PdBaP (P6₃/mmc, hexagonal) by AM05 -> E_form -0.95 eV/atom
Al₂Np (Fd3̄m, cubic) by DFT-HSE06 -> theoretical band-gap energy 0.00 eV [experimental value: band gap 0 eV (MgCu2 type, metallic, no gap)]
Ni₅Pt₂Co (I4/mmm, tetragonal), -1.5% uniaxial strain along [001] by DFT-PBEsol -> net magnetization 0.68 μB/atom
rock-salt CdS (Fm-3m), -4.5% biaxial strain in the (110) plane by DFT-HSE06 -> theoretical band-gap energy 0.78 eV [experimental value: unstrained CdS (P63mc): band gap 2.4 eV (bulk)]
Ir₂Ta (Fd3̄m, cubic) by vdW-DF-cx -> D(E) averaged from about 0.2 eV below to about 0.2 eV above EF 1.199 states/eV per atom
AlCdF₅ (Immm, orthorhombic) by HSE12 -> theoretical band-gap energy 7.67 eV
Hg3ZnS2Se2 (P3m1), -0.5% uniaxial strain along [1-100] by DFT-r2SCAN -> average lateral strain 0.168 %
CuNi₂ (P2/m, monoclinic) by PBEsol+DMFT -> theoretical band-gap energy 0.00 eV
Ba2PbS3 (P-3m1), on the lattice of Ba2CaS3 by DFT-PBEsol -> compression modulus 61 GPa
BiAu₂Cs₄P (Amm2, orthorhombic) by rSCAN (remark: doubtful) -> average electron effective mass 0.51 m0
AuCsO (Cmcm, orthorhombic) by DFT-r2SCAN -> E_form -0.94 eV/atom
α-Ga4GeO8 (C2/m), +3% uniaxial strain along [010] by DFT-r2SCAN -> volume 11.0 Å^3/atom [experimental value: unstrained Ga4GeO8 (C2/m): volume 10.84 Å³/atom (diffraction)]